DFT results

Formula, Space group, System, Functional, Volume [Å³ per atom], measured
WIr5Al4, P4/mmm, -, HSE06 hybrid DFT, 13.5, -
1T-niobium ditelluride, -, -, DFT-LDA, 24.5, NbTe2 (C2/m): volume 26.20 Å³/atom (diffraction)
Li2ZnGeO4 (lithium zinc germanate), I-42m, -, DFT (PBEsol), 10.7, -
Cu6SnWSe8, F-43m, -, PET-OMAD-S (machine-learned potential), 21.8, -
Sc9In2GaN3, P-3m1, -, PET-OMat-S (machine-learned potential), 17.6, -
Pb6Ge3Si5, R3m, -, DFT (PBEsol), 28.5, -
Lu2NiZnO6, C2/m, -, vdW-DF-cx, 10.6, -
TiPtS4, P2/m, under an applied pressure of 1.5 GPa, r²SCAN+D3(BJ), 18.4, -
Ti8Ni, I4/mmm, -, DFT (PBEsol), 15.6, -
NiAs-type IrSn, -, biaxially strained by +1.5% in the (11-20) plane, BEEF-vdW, 20.4, unstrained IrSn (P63/mmc): volume 19.05 Å³/atom (diffraction)
Ti4C5, I4/m, -, PET-OMAD-S (machine-learned potential), 10.8, -
Na2CdSnCl6, R3, -, r2SCAN meta-GGA, 26.1, -
SnMo2S2Se4, P3m1, -, rev-vdW-DF2, 21.1, -
AlBrI2, P-1, -, PET-OMat-S+D3(BJ) (machine-learned potential), 38.5, -
Zr4PtIn2Ga, P4/mmm, -, DFT (PBEsol), 19.6, -
Ge4S2SeTe, R3m, "R3m configuration, 10% heteroatomic pairs", PET-MAD-S 1.6 (machine-learned potential), 23.5, -